Simulation summary

Formula  Space group  System  measured  Functional  Remark  Result
tetragonal magnesium molybdate  I4_1/amd  -  MgMoO4 (C2/m): formation enthalpy -1400 kJ/mol (298 K, Kubaschewski's thermochemical tables)  DFT (r2SCAN)  doubtful: it includes the strain energy of another functional's geometry  enthalpy of formation -2.45 eV per atom
tetragonal RuCo2Si3  P4/mmm  -  -  DFT (r2SCAN)  -  density of electronic states g(E) within roughly 0.2 eV on either side of the Fermi level 0.465 states/eV per atom
Zr2N2Se  P-3m1  -  -  PET-OMat-S (machine-learned potential)  -  enthalpy of formation -1.68 eV per atom
Pb5HgSe3Te3  P3m1  -  -  DFT (r2SCAN)  -  conduction-band effective mass 0.20 m0
hexagonal Zr4GaC2S  P-6m2  -  -  DFT (PBEsol)  -  volume 15.8 Å^3/atom
rhombohedral Hf2B  R-3m  -  -  PET-OMAD-S (machine-learned potential)  -  frequency of the lowest Γ-point optical mode (negative values denote imaginary frequencies) 28.47 cm-1
cubic NiAl7  Fm-3m  same cell size and shape as TiAl7  -  DFT (LDA)  doubtful: the k-mesh, or the interpolation on it, may be too coarse  density of electronic states g(E) within roughly 0.2 eV on either side of the Fermi level 0.479 states/eV per atom
rhombohedral CsScSSe  R3m  -  -  PET-OMAD-S (machine-learned potential)  -  single-crystal elastic constant C44 25.12 GPa; Poisson's ratio (Voigt–Reuss–Hill average) 0.255; isotropic aggregate V_P 4.211 km/s; shear sound speed (polycrystalline) 2.414 km/s; Debye temperature from elastic constants 268.1 K
hexagonal NaTe  P6_3/mmc  -  -  DFT (r2SCAN)  -  volume 32.1 Å^3/atom
wolframite-type scandium niobate  P2/c  same cell size and shape as InNbO4  ScNbO4 (P2/c): optical gap 4.8 eV (from a fit with excitons, not a Tauc plot, at room temperature, by diffuse reflectance, on a powder)  hybrid DFT (HSE06)  -  calculated band-gap energy 5.02 eV
tetragonal YNiLiSi2  I-4m2  -  -  DFT (r2SCAN)  -  volume 15.5 Å^3/atom
rhombohedral zinc sulfide  R3m  +1.5% biaxial strain parallel to (0001)  unstrained ZnS (F-43m): highest zone-centre phonon 276.9 cm⁻¹ (inelastic neutron scattering at room temperature)  hybrid DFT (HSE06)  without LO-TO splitting  highest phonon wavenumber at q = 0 (without LO–TO splitting) 334 cm-1
Ti4Zr4BiSb3  Amm2  -  -  DFT (PBEsol)  -  calculated band-gap energy 0.00 eV
rhombohedral Mg3Ti2  R-3m  -  -  DFT (r2SCAN)  -  volume 20.0 Å^3/atom
monoclinic wolframite-type CuWO4  P2/c  -  -  hybrid DFT (HSE06)  not the ground state; doubtful: two programs disagree under PBEsol  b-axis lattice constant 5.507 angstrom; c-axis length 5.087 angstrom; minimum first-shell coordination distance d_min of W 1.764 angstrom; longest W bond length in the first coordination shell 2.136 angstrom
tetragonal KNa4CuO2Se  P4/mmm  -  -  MACE-MPA-0 (machine-learned potential)  -  volume 21.9 Å^3/atom
cubic ordered Lu3Al0.5Ga0.5N  Fm-3m  same cell size and shape as Sc6AlGaN2  -  DFT (r2SCAN)  without LO-TO splitting  highest phonon wavenumber at q = 0 (without LO–TO splitting) 595 cm-1
rhombohedral Ga3Al2P2Bi3  R3m  -  -  DFT (PBEsol)  metallic, and in good metals electrons carry most of the heat; the lattice part leaves out scattering by electrons, so may be too high  frequency of the lowest Γ-point optical mode (negative values denote imaginary frequencies) 24.56 cm-1; average κ_L at 300 K 4.729 W/m·K; phonon thermal conductivity perpendicular to the c-axis at 300 K 6.001 W/m·K; isotopically pure lattice thermal conductivity κ_pure at 300 K, averaged over x, y and z 4.743 W/m·K
rhombohedral Li2TaBiO6  R3  +1% biaxial strain parallel to (0001)  -  DFT (r2SCAN)  -  volume 11.1 Å^3/atom
cubic MoRu  Pm-3m  same cell size and shape as VRu  -  DFT (r2SCAN)  -  nearest-neighbor distance averaged over all atoms 2.590 angstrom; mean bond length between the Mo site and its 8 nearest neighbours 2.590 angstrom
rhombohedral RbNa4AuP2  R-3m  -  -  HSE03  -  frequency of the lowest Γ-point optical mode (negative values denote imaginary frequencies) 43.50 cm-1
tetragonal YLF  P4/mmm  -  -  TASK  -  conduction-band effective mass 2.61 m0
hexagonal dinickel silicide  P-62m  -  Ni2Si (P63/mmc): volume 10.22 Å³/atom (diffraction)  DFT (r2SCAN)  -  volume 10.7 Å^3/atom
Ce3Tl3Se2STe3  Cm  -  -  PET-OMat-S (machine-learned potential)  -  volume 34.4 Å^3/atom